Simulation summary

With PBEsol, we obtain for Zn₂HgBeS₃Se (Cm, monoclinic) an average volume per atom of 20 Å³ per atom.

Calculations on C₂H₁₈HgN₂O₁₂S₂ (P1̄, triclinic) (at 1 GPa) with MACE-MPA-0+D3(BJ) (machine-learned potential) yield an average volume per atom of 9 Å³ per atom.

With LDA, we obtain for CdLiBN₂ (I4̄m2, tetragonal) an average volume per atom of 14 Å³ per atom.

With r2SCAN, we obtain for Cd₃Pt₃Sc₂Zr (Amm2, orthorhombic) an average volume per atom of 19 Å³ per atom.

Calculations on Sn₂Co₂Au (Pmma, orthorhombic) with MACE-MPA-0 (machine-learned potential) yield an average volume per atom of 17 Å³ per atom.

Calculations on Al₆GaNAs₆ (Cm, monoclinic) (-2.4% uniaxial strain along [100]) with r2SCAN yield an average volume per atom of 20 Å³ per atom.

With r2SCAN+D3(BJ), we obtain for Nb₃Te₂ (I4/mmm, tetragonal) (+0.75% uniaxial strain along [110]) an average volume per atom of 22 Å³ per atom.

With PBEsol, we obtain for In₆N₂P₃As (P3m1, trigonal) an average volume per atom of 22 Å³ per atom.

With PBEsol, we obtain for Sn₂NiBa (Cmcm, orthorhombic) an average volume per atom of 25 Å³ per atom.

With LDA, we obtain for AlNi₂Ca (P4/mmm, tetragonal) an average volume per atom of 14 Å³ per atom.

Calculations on BiInSi₂O₇ (C2, monoclinic) with PBEsol yield an average volume per atom of 13 Å³ per atom.

Calculations on MgLi2SiTe4 (I-42m) with HSE06 yield an average volume per atom of 30 Å³ per atom.

Calculations on barium orthosilicate (P2₁/m, monoclinic) with HSE06 yield an average volume per atom of 18 Å³ per atom. In experiments on Ba2SiO4 (Pnma), the volume is 15.84 Å³/atom (diffraction).

Calculations on BiHfCa₂O₆ (R3, rhombohedral) (+2% uniaxial strain along [1-100]) with r2SCAN yield an average volume per atom of 14 Å³ per atom.

With r2SCAN, we obtain for Rh₁₂Mn₂CrTi (I4/mmm, tetragonal) an average volume per atom of 14 Å³ per atom.

With SCAN+rVV10, we obtain for D03 triiron aluminide (remark: doubtful) an average volume per atom of 12 Å³ per atom.